First-principles data

DD-r2SCANH gives Al3BNP3 [Cm, No. 8] a calculated direct band gap of 1.118 eV.
SevenNet-0 (machine-learned potential) gives Lu3GaSiGe3O14 [C2/m, No. 12] an elastic Debye temperature θD of 537.1 K.
LDA predicts that In2NAs [P3m1, No. 156] (ε_biax = -1.5% in the (10-10) plane) has a mean density of states in a window of roughly ±0.2 eV centred on EF of 0.178 states/eV per atom, a ⟨vF⟩ of 3.744 10⁵ m/s, a strain energy of 3.836 meV/atom and an average in-plane stress (σxx + σyy)/2 (tensile > 0) of -1.947 GPa.
vdW-DF-cx gives LiZrRuP [F-43m, No. 216] an average volume per atom of 14.1 Å^3/atom.
r2SCAN predicts that TiFe2Co2Au [Imm2, No. 44] (ε_biax = +2% in the (001) plane) (remark: doubtful) has a unit-cell edge length a of 4.908 Å, a unit-cell edge length b of 4.919 Å, a c of 6.630 Å, a ρ of 9.842 g cm⁻³, a nearest-neighbor distance averaged over all atoms of 2.509 Å and a smallest first-neighbour distance of iron of 2.391 Å.
PBEsol predicts that KGaSnSeS3 [P1, No. 1] has an aggregate shear-wave velocity VS of 1.666 km s⁻¹ and an elastic Debye temperature θD of 181.2 K.
AM05 predicts that cubic perovskite CsCaBr3 (ε_[001] = +0.5%, uniaxial) has an average volume per atom of 37.4 Å^3/atom.
HSE06 gives Sc2Au3Zn [P-3m1, No. 164] a frequency of the lowest Γ-point optical mode (negative values denote imaginary frequencies) of 31.44 cm^-1.
HISS+SOC gives CoPdO2 delafossite an average volume per atom of 10.1 Å^3/atom.
PET-OMat-S (machine-learned potential) predicts that ordered Ta0.5Nb0.5SiC2 [P3m1, No. 156] has a stiffness matrix element C44 of 44.19 GPa, a Poisson's ratio νH in the Hill approximation of 0.311, an isotropic aggregate VP of 6.830 km s⁻¹, an aggregate shear-wave velocity VS of 3.577 km s⁻¹ and an elastic Debye temperature θD of 514.2 K.
PBEsol gives YScV2O8 [I-4m2, No. 119] a one-third of the trace of the high-frequency dielectric tensor of 4.714, an orientation-averaged phonon thermal conductivity at room temperature of 2.951 W/mK, a κL perpendicular to c at room temperature of 2.759 W/mK, a c-axis lattice thermal conductivity at room temperature of 3.337 W/mK, an orientation-averaged phonon thermal conductivity at room temperature for isotopically pure material of 2.953 W/mK and a zero-frequency electronic refractive index (directional average) of 2.171.
r2SCAN predicts that Lu4NO3 [Pm-3m, No. 221] has an average volume per atom of 12.8 Å^3/atom.
r2SCAN gives TaVGe [Imma, No. 74] a mean density of states in a window of roughly ±0.2 eV centred on EF of 0.646 states/eV per atom.
PBEsol gives rhombohedral BaTiO3 (ε_biax = +0.8% in the (11-20) plane) (remark: without LO-TO splitting) a highest phonon wavenumber at q = 0 (without LO–TO splitting) of 526 cm^-1. As measured, unstrained BaTiO3 (R3m) has a highest zone-centre phonon of 522 cm⁻¹ (single crystal, Raman scattering).
PBEsol predicts that Sc3GeS2 [P-3m1, No. 164] has an E_form of -1.62 eV atom⁻¹.
r2SCAN predicts that TiV3 [Fm-3m, No. 225] has a calculated band gap Eg of 0.00 eV.